Simulation summary

We ran DFT (PBE) on Al4P3As (Amm2) (+1% biaxial strain in the (001) plane) and found that its computed band gap is 1.41 eV.
We ran HSE06@PBE on BaPI (Cc) (biaxially strained by +2.4% in the (100) plane, cell otherwise fixed) and found that its computed band gap is 0.94 eV.
When Hf2TiO6 (P-3m1) is calculated with PBE0, the computed band gap is 4.22 eV.
We ran HSE06@PBE on H2CdGeO4 (Pm) (-2% (001) biaxial strain) and found that its computed band gap is 3.12 eV.
When CaMg2Bi2 (P-3m1) is calculated with GW (G0W0@PBE), the computed band gap is 0.96 eV.
When zinc-blende InAs (F-43m) (-0.8% biaxial strain in the (001) plane) is calculated with PBE0, the computed band gap is 0.50 eV. When unstrained InAs (zincblende, F-43m) is measured, the band gap is 0.36 eV (300 K, direct).
When Zr2Al (I4/mcm) (-1% (001) biaxial strain) is calculated with DFT (PBEsol), the computed band gap is 0.00 eV. Experimentally, unstrained Zr2Al (phase not stated) has a band gap of 0 eV (metallic, no gap).
When CdSn3O4 (P4mm) (in the MgSn3O4 lattice) is calculated with HSE06 hybrid DFT, the computed band gap is 0.71 eV.
We ran GLLB-SC on ZrTiO4 (Cm) (uniaxial [010] strain of +1.6%, laterally clamped) and found that its computed band gap is 5.40 eV. In experiments on unstrained ZrTiO4 (alloy, Pbcn), the band gap is 3.65 eV (diffuse reflectance at room temperature).
We ran HSEsol on LiNa2CuTe2 (P-6m2) and found that its computed band gap is 1.82 eV.
We ran HSEsol on Y2HfTiO7 (C2/m) (C2/m ordered phase, 0% dissimilar pairs) and found that its computed band gap is 5.35 eV.
When Au2CuIn (Pmm2) (in the Au2AgIn lattice) is calculated with revTPSS, the computed band gap is 0.00 eV.
When Pt2Pd2GeSi3 (Pm) (uniaxially strained by -2.4% along [100]) is calculated with DFT (PBEsol), the computed band gap is 0.00 eV.
When Ge3Si3N8 (Imm2) (-4.5% uniaxial strain along [100]) is calculated with r²SCAN+D3(BJ), the computed band gap is 2.75 eV.
We ran DFT (PBEsol) on GaAl3N4 (P-43m) (+1% biaxial strain in the (001) plane) and found that its computed band gap is 3.13 eV. In the lab, GaAl3N4 (alloy, P63mc) shows a band gap of 5.2 eV (film, doped, 295 K, photoluminescence).
When MgZnO2 (P3m1) (+1% (0001) biaxial strain) is calculated with GW (G0W0@PBE), the computed band gap is 3.38 eV. Experimentally, MgZnO2 (alloy, P63mc) has a band gap of 4.5 eV (film).